Calculated properties

r²SCAN predicts that Sr₂Pd₆Si [R-3m] has a theoretical Eg of 0.00 eV.
r²SCAN+rVV10 predicts that NaOH [P4/nmm] has a density of 2.19 g/cm³, a decomposition energy ΔEd (compound minus competing phases) of 31 meV/atom and a cohesion energy of 3.55 eV atom⁻¹. In the lab, NaOH (Cmcm) shows a density of 2.03 g/cm³ and a cohesive energy of 999.75 kJ/mol (298 K).
G₀W₀@r²SCAN predicts that Ge₉Se₁₆F₄ [I-4] has a theoretical fundamental band gap from G₀W₀ of 2.96 eV.
r²SCAN+rVV10 predicts that Al₂SbP [P-4m2] has a heat of formation of -0.41 eV atom⁻¹.
r²SCAN predicts that Al₂Ti₅N₃ [R-3m] has a net magnetic moment μ of 0.00 Bohr magnetons per atom.
a hybrid's calculation of manganese's light (HSE06 ΔSCF on r²SCAN+U's structure, scaled to measurement) predicts that MgB3O3(OH)5·5H2O [P-1] has a Mn²⁺ photoluminescence (PL) energy of 1.51 eV.
r²SCAN predicts that B1 BaO has a hole self-trapping energy of 0.15 eV and a position of the hole polaron level relative to the valence band edge of 1.07 eV.
r²SCAN gives LiGaTe₂ [Pna2₁] a heat of formation of -0.74 eV atom⁻¹.